compound; space group; case; method; V/N [A^3/atom]; measured
CrPdO₂; #166; -; BEEF-vdW; 11.7; -
PtZr; #63; -; PBE+D3; 18.7; PtZr (Pm-3m): volume 18.13 Å³/atom (diffraction)
lorandite (TlAsS₂); -; -; HSE; 28.4; volume 25.86 Å³/atom (diffraction)
NaCl-type RbH; -; -; r²SCAN; 27.3; volume 27.35 Å³/atom (298 K, diffraction)
Au₂Er; #139; -; revPBE; 21.2; volume 19.94 Å³/atom (diffraction)
CaI2; P-3m1; -; GGA-PBE; 46.9; -
B2 RuTi; -; -; HSE; 14.3; volume 14.42 Å³/atom (diffraction)
MoOCl₂; #12; -; PBE+D3; 19.1; -
V₂ZnBa₂O₈; #14; -; PBE+U; 15.8; volume 15.12 Å³/atom (diffraction)
OsGe₂; #12; -; r2SCANh; 15.5; -
orthorhombic HfPbO₃; #55; -; B3LYP; 14.6; volume 14.10 Å³/atom (100 K, diffraction)
Cu; Fm-3m; -; r2SCAN, at 300 K with vibrations; 11.6; volume 11.60 Å³/atom (diffraction)
FeCuS₂; #122; -; r2SCAN+D4; 17.8; volume 18.22 Å³/atom (diffraction)
hcp Tb; P63/mmc; -; vdW-DF-cx; 30.5; volume 31.97 Å³/atom (diffraction)
ZnBaF₄; #36; -; PBE+D3; 15.3; volume 14.79 Å³/atom (10 K, diffraction)
rock salt SmTe; -; 4f states included as valence states; HSEsol; 35.1; -